[DFT (PBEsol)] LiNb₂AgO₆ (lithium niobium silver oxide) (R32, No. 155): mean electron mass = 0.59 electron masses
[DFT-LDA] In2PAs (Pmn21): lowest optical phonon at the zone centre (negative if imaginary) = 50.54 cm⁻¹
[DFT (PBEsol)] cassiterite (tin(IV) oxide), -0.75% (110) biaxial strain: volume = 12.1 Å³ per atom [expt.: unstrained SnO2 (P42/mnm): volume 11.92 Å³/atom (diffraction)]
[PET-OMat-S (machine-learned potential)] InGa3N3As (Cm): shear modulus (Hill average) = 50.55 GPa, Young's modulus (Hill average) = 130.9 GPa, Poisson's ratio (Hill average) = 0.295, Vickers hardness (empirical estimate) = 7.633 GPa, longitudinal speed of sound in a polycrystal = 5.420 km/s, transverse speed of sound in a polycrystal = 2.923 km/s
[rev-vdW-DF2] MoReSe₄ (molybdenum rhenium selenide) (P6̄m2, No. 187): lattice constant a = 3.306 Å, lattice constant c = 12.85 Å, density = 8.161 g/cm³, mean distance to the nearest neighbour = 2.537 Å
[DFT (PBE)] MgO (F-43m): calculated band gap = 3.62 eV [expt.: MgO (rock salt, Fm-3m): band gap 7.7 eV]
[DFT (PBEsol)] Ge3Si2C3 (Pm), +2.4% biaxial strain in the (100) plane: density of states within about 0.2 eV of the Fermi level = 0.046 states/eV per atom, mean in-plane stress, positive in tension = 5.486 GPa
[DFT-LDA] germanium(II) selenide (GeSe), freestanding sheet, both in-plane lattice constants changed by +1.5%: mean distance to the nearest neighbour = 2.541 Å, height between the outermost atoms = 2.777 Å, shortest distance from Se to its first shell of neighbours = 2.541 Å, longest distance from Se to its first shell of neighbours = 2.599 Å
[rev-vdW-DF2] Hf₂P₃I₃ (Pm, No. 6), (001) in-plane biaxial strain of +2%, no out-of-plane cell relaxation: calculated smallest direct gap = 0.397 eV
[hybrid DFT (HSE06)] PbSiS₃ (R3c, No. 161), uniaxial strain ε = +2% along [0001]: calculated smallest direct gap = 2.174 eV
[PET-OMAD-S (machine-learned potential)] W₂TeO₉ (Cmmm, No. 65), at 2.5 GPa: volume = 15.0 Å³ per atom
[r2SCANh] ordered Sn₀.₅Si₀.₅O₂ (Cmmm, No. 65): calculated band gap = 3.42 eV